Computed values

formula, space group, system, functional, result, experimental value
Cs2SeO4, Pnma, -, HSE06 hybrid DFT, theoretical least direct gap 6.04 eV; theoretical band gap with spin-orbit coupling 6.04 eV; density 4.30 g/cm³; energy above competing phases -189 meV/atom, density = 4.4528 g/cm³ (293 K)
Ba4O3, R-3m, -, rev-vdW-DF2, volume 26 Å³ per atom, -
AlLuO3 perovskite, -, gap: G0W0, "MPB, on r2SCAN with the gap of G0W0 from r2SCAN", shortest wavelength at which a waveguide's dispersion is anomalous 460 nm, -
V4CdO11, C2/m, -, HSE06 hybrid DFT, lattice thermal conductivity in its best direction at 300 K by the Boltzmann equation in HSE06 2.88 W/(m K), -
BeY2O4, Pnma, -, r2SCAN meta-GGA, formation energy -3.6 eV per atom, -
CaScAsF2, P3m1, -, HSEsol, "electronic permittivity 5.47; lowest optical vibration at Γ 124 cm⁻¹; highest vibration at Γ, with the longitudinal shift 484 cm⁻¹; static birefringence 1.83; lowest polar vibration 124 cm⁻¹", -
brookite TiO2, Pbca, -, HSE06+D3, theoretical least direct gap 3.90 eV; density 4.25 g/cm³; energy above competing phases -139 meV/atom, "band gap = 3.2 eV (brookite), density = 4130 kg/m³, or 4.13 g/cm³ (brookite)"
Be4Mg2CN2F2, I4/mmm, -, r2SCAN meta-GGA, volume 9 Å³ per atom, -
NdRhSe, P63/mmc, -, r2SCAN meta-GGA, bulk modulus 113 GPa, -
AuAg4Sr, P-6m2, (11-20)-oriented surface, r2SCAN meta-GGA, surface energy 0.9 J/m², -
GaInS2, Pmn21, -, HSE06 hybrid DFT, theoretical least direct gap 2.74 eV, -
211 MAX phase AlNb2C, -, -, r2SCAN meta-GGA, bulk modulus 186 GPa, "bulk modulus = 165 GPa (polycrystal, ultrasonic speeds of sound)"